Calculated properties

[r2SCAN+D3(BJ)+SOC] Mg2RuGa3 in R-3m, under biaxial strain of -3% in the (0001) plane: mean atomic volume = 15 A^3/atom
[HSE06 hybrid DFT] Pd2Cd5Cu in Cmmm, at the lattice parameters of Pd2Cd5Au (remark: without LO-TO splitting): highest Γ-point phonon frequency = 166 cm⁻¹
[WC] V2AlC in R-3m, at the lattice parameters of Ti2AlC: DOS within ~0.2 eV of EF = 0.884 states/eV per atom, ⟨vF⟩ = 2.391 10⁵ m/s
[HSE06+BSE] fluorite-type BaBr2 in Fm-3m: n_BSE(589 nm) = 1.998 [lab value: BaBr2 (orthorhombic, Pnma): refractive index = 1.75 (at 589 nm)]
[HISS] Zn2Si in Fm-3m: mean atomic volume = 17 A^3/atom
[DFT (PBEsol)] MgCdMo2N4 in P-3m1, at the lattice parameters of MgZnMo2N4: calculated electronic band gap = 0.3 eV
[r2SCAN meta-GGA] full-Heusler MnPd2Ge: softest optical mode frequency at q = 0 (negative if unstable) = 102.4 cm⁻¹
[rVV10] orthorhombic GeSe, uniaxial strain ε = +0.5% along [010] (remark: without LO-TO splitting): highest Γ-point phonon frequency = 208 cm⁻¹ [lab value: unstrained GeSe (gamma, hexagonal layered, P63mc): highest zone-centre phonon = 269 cm⁻¹ (Raman spectroscopy)]
[HSE06 hybrid DFT] Cr4Al in C2/m: mean atomic volume = 12 A^3/atom
[GW (G0W0 from r2SCAN)] Na3AuC4N4 in R3c: calculated direct band gap = 6.965 eV
[DFT-LDA] MoSi2 in P4/mmm: softest optical mode frequency at q = 0 (negative if unstable) = 215.8 cm⁻¹
[DFT (PBEsol)] Ba3MoO6 in C2/m, under biaxial strain of +1% in the (010) plane: mean atomic volume = 17 A^3/atom
[DD-PBE0] ScPS4 in P-1: calculated electronic band gap = 2.9 eV
[DFT (PBEsol)] CaMgIn in P4/nmm, 1 GPa (remark: without LO-TO splitting): highest Γ-point phonon frequency = 247 cm⁻¹
[r2SCAN meta-GGA] NbRhAl2 in P4/mmm: mean atomic volume = 15 A^3/atom
[rVV10] P4O2S2TeSe in Cm: hole effective mass mh* harmonically averaged over directions = 0.426 m₀